[DFT-LDA] orthorhombic stannous oxide (SnO) in Pmn21, -2% isotropic strain within the (010) plane: lowest Γ-point phonon frequency excluding acoustic modes (imaginary reported as negative) = 98.64 cm^-1
[ADP (force field)] orthorhombic ZrNb3 in Cmmm, (001) in-plane biaxial strain of +2.4%, no out-of-plane cell relaxation (remark: doubtful: it relaxed to a cell whose proportions differ from the given one's by over 8%): strain energy = 21.85 meV/atom, direction-averaged in-plane stress σ_ip (positive for tension) = 7.440 GPa
[DFT-LDA] tetragonal Ba2SbI in P4/mmm: DOS near E_F (about ±0.2 eV) = 0.185 states/eV per atom, Fermi-surface average of v_F = 2.950 10⁵ m/s
[r2SCAN meta-GGA] trigonal HfZrSe4 in P-3m1, under +3.6% shear between [1-100] and [11-20]: calculated min. direct gap = 1.093 eV
[LAK] Ta2W2TiC5 in I4/mmm: DOS near E_F (about ±0.2 eV) = 0.358 states/eV per atom
[r2SCAN+D3(BJ)] trigonal InAlSb2 in P3m1: bulk modulus B = 51 GPa
[r2SCAN meta-GGA] K2NiF6 in Fm-3m, on the lattice of Rb2NiF6: conduction-band effective mass = 3.83 m_0
[DFT (PBEsol)] rhombohedral Mg3Zn2S3Se2 in R3m: orientationally averaged effective hole mass (harmonic average) = 0.426 m_0
[TPSS] BiSbSeTe2, 2D sheet: electron affinity = 4.52 eV
[r2SCAN meta-GGA] monoclinic Sc2Cd3SnO8 in Cm, +3% uniaxial deformation along [001], cell otherwise fixed: conduction-band effective mass = 0.32 m_0
[PBE+D3(BJ)] tetragonal copper monoselenide (CuSe) in P4/nmm, +0.8% isotropic strain within the (001) plane: unit cell dimension a = 3.739 Å, lattice parameter c = 5.202 Å, ρ = 6.509 g/cm3, mean NN distance = 2.426 Å, minimum first-shell distance around Cu = 2.426 Å, distance from copper to the furthest atom in its first coordination sphere = 2.644 Å; vs experiment: unstrained CuSe (klockmannite, P63/mmc): density = 5.99 g/cm³ (natural mineral)
[DFT (PBEsol)] rhombohedral YAlN2 in R-3m: lowest Γ-point phonon frequency excluding acoustic modes (imaginary reported as negative) = 168.1 cm^-1, relative permittivity ε_r (electronic contribution, averaged over directions) = 8.208
[PBE+D3(BJ)] trigonal HfZrSnSe6 in P3m1 (remark: doubtful: the gap is so narrow that the bands may be inverted): orientationally averaged effective hole mass (harmonic average) = 0.425 m_0
[DFT (PBE)] monoclinic Ag2Ni3Sn2 in C2/m: minimum first-shell distance around Ag = 2.657 Å, distance from silver to the furthest atom in its first coordination sphere = 2.877 Å
[EAM (force field)] L12 Ni3Fe, +2% isotropic strain within the (001) plane: strain energy = 7.534 meV/atom, direction-averaged in-plane stress σ_ip (positive for tension) = 5.041 GPa
[DFT (PBE)] trigonal Ti2CrCN2 in P-3m1: net spin moment = 0.40 Bohr magnetons per atom
[r2SCAN meta-GGA] Ni in Im-3m: DOS near E_F (about ±0.2 eV) = 1.116 states/eV per atom, Fermi-surface average of v_F = 3.864 10⁵ m/s, spin polarisation in the vicinity of the Fermi level = -72.10 %, largest atomic spin magnetic moment = 0.693 μB, energy relative to the face-centred cubic (fcc) structure = 119.1 meV/atom; vs experiment: Ni (Fm-3m): ordered moment = 0.62 μB (for Ni, neutron scattering)
[DFT (PBEsol)] cubic Sn2RuTaO6 in Fm-3m: net spin moment = 0.09 Bohr magnetons per atom
[PET-MAD-S 1.6 (machine-learned potential)] monoclinic Ga5N2Sb2As in C2: atomic volume = 19.2 Å3/atom
[GW (G₀W₀@PBE)] rhombohedral NaLiNb2O6 in R3: calculated min. direct gap = 4.668 eV
[DFT (PBEsol)] rhombohedral Bi2RuFeO6 in R3, +3% isotropic strain within the (0001) plane: net spin moment = 0.38 Bohr magnetons per atom
[DFT (PBEsol)] IrCu3Al8 in C2: unit cell dimension a = 7.660 Å, unit-cell edge length b = 6.025 Å, lattice parameter c = 7.875 Å, ρ = 5.608 g/cm3, mean NN distance = 2.494 Å, interaxial angle β in the conventional cell = 102.7 deg
[PW91] MgZn2O3 in P63mc: orientationally averaged effective hole mass (harmonic average) = 0.696 m_0
[DFT-LDA] hexagonal Pd2Ge in P63/mmc, fixed Pd2Si cell: calculated band-gap energy = 0.00 eV
[r2SCAN meta-GGA] B2 TiAl in Pm-3m: atomic volume = 15.9 Å3/atom
[LAK] hexagonal Ti3GeS4O in P-6m2, fixed V3GeS4O cell: DOS near E_F (about ±0.2 eV) = 0.545 states/eV per atom
[DFT-LDA] monoclinic Mo4Se7Te in Pm (remark: doubtful): conduction-band effective mass = 0.81 m_0
[r2SCAN+D4] MgSiAs2 in Pna21: calculated band-gap energy = 1.77 eV; vs experiment: MgSiAs2 (I-42d): band gap = 1.83 eV
[DFT-LDA] tetragonal Fe2SSe in P4mm (remark: doubtful): bulk modulus B = 49 GPa
[PET-OMat-S (machine-learned potential)] tetragonal CrTiN2 in P4/mmm: atomic volume = 9.2 Å3/atom
[DFT-LDA] tetragonal GeSi5N8 in I-4, +1.5% uniaxial deformation along [110], cell otherwise fixed: strain energy = 3.191 meV/atom, longitudinal stress in uniaxial tension (+) or compression (−) = 7.227 GPa
[DFT (PBEsol)] R8 germanium: atomic volume = 20.5 Å3/atom; vs experiment: Ge (Fd-3m): volume = 22.64 Å³/atom (298 K, diffraction)